- Li9P2N (R-3m), +3% isotropic strain within the (10-10) plane: WC theoretical minimum direct energy gap 1.181 eV
- SrLa3As3S (P-6m2): hybrid DFT (HSE06) theoretical minimum direct energy gap 1.542 eV
- Sn2HfTiO6 (Fm-3m): hybrid DFT (HSE06) theoretical minimum direct energy gap 2.713 eV
- Li2PbTa2O7 (I4/mmm): PBE0@PBE theoretical minimum direct energy gap 5.362 eV
- In2AlSb3 (P3m1): hybrid DFT (HSE06) theoretical minimum direct energy gap 0.765 eV
- ordered W0.5Mo0.5S2, freestanding sheet, uniaxial ε = +0.8% along the shortest lattice translation: HSE06@PBE theoretical minimum direct energy gap 2.359 eV
- LaAlSe3 (I-4m2): hybrid DFT (HSE06) theoretical minimum direct energy gap 0.665 eV
- ordered Ge0.5Si0.5O2 (Pc), uniaxial [010] strain of +1.5%: DFT-PBE theoretical minimum direct energy gap 4.301 eV
- ordered Sc0.25In0.5Ga0.25N (P3m1): WC theoretical minimum direct energy gap 0.779 eV
- ordered Sn0.2Si0.8 (Cm), +2.4% isotropic strain within the (001) plane: HSEsol theoretical minimum direct energy gap 0.643 eV
- Zn2NBr, sheet: HSE06@PBE theoretical minimum direct energy gap 1.794 eV
- ScYN2 (P4/mmm), on the lattice of ScInN2: HSEsol (remark: doubtful: the step to a band edge, which was taken from another method's bands, may not hold here) theoretical minimum direct energy gap 0.810 eV
- cubic perovskite LaScO3: GW (G0W0@PBE) theoretical minimum direct energy gap 3.541 eV [expt.: LaScO3 (Pnma): band gap 6.0 eV (onset of optical conductivity)]
- PbCl2 (Fm-3m): GW (G0W0@PBEsol) theoretical minimum direct energy gap 5.049 eV [expt.: PbCl2 (orthorhombic, Pnma): band gap 4.88 eV (298 K)]
- ordered Ge0.25Si0.75O2 (C2), uniaxial [010] strain of -0.8%: HSE06@PBE theoretical minimum direct energy gap 6.840 eV
- ordered YIn0.5Ga0.5O3 (P-6m2), with the lattice vectors of Sc2InGaO6: HSEsol theoretical minimum direct energy gap 4.674 eV
- ordered In0.5Al0.5P (P-4m2), (001) biaxial strain, ε_∥ = +1%, ε_⊥ = 0: DFT-PBE theoretical minimum direct energy gap 1.456 eV [expt.: In0.5Al0.5P (alloy, F-43m): smallest direct gap 2.69 eV (film, 5 K)]
- Li5TaSe5 (C2/m): DFT-PBEsol theoretical minimum direct energy gap 0.525 eV
- Mg2Bi2O7 (C2/m): DFT (LDA) theoretical minimum direct energy gap 0.629 eV
- LaLuAl2O6 (P4/nbm), with the lattice vectors of LaBiAl2O6: DFT-PBE theoretical minimum direct energy gap 3.436 eV
- WSeS, sheet, +2.25% uniaxial strain along a shortest lattice vector: HSE06@PBE theoretical minimum direct energy gap 2.040 eV
- ordered Na0.5Li0.5TaO3 (R3), -2% isotropic strain within the (10-10) plane: DFT-PBE theoretical minimum direct energy gap 3.378 eV
- H2Zn2SiO5 (Imm2): HSE06@PBE theoretical minimum direct energy gap 5.490 eV
- SbTeI (P2_1/c): PBE+D3(BJ) theoretical minimum direct energy gap 0.852 eV